How well do first-principles methods describe Ag(C4H4N2)(NO2) (C2/c)?

Volume
- calculated, r²SCAN+rVV10: 10.18 Å³/atom
- lab: 10.95 Å³/atom (220 K, diffraction)